DFT results

HfZrGeSnO₈ (space group I4̄) / HSE06@PBE / theoretical smallest direct gap: 5.122 eV
HT-clinoenstatite magnesium metasilicate / PW91 / volume: 11.1 Å³/atom [lab value: MgSiO3 (Pbca): volume = 10.42 Å³/atom (diffraction)]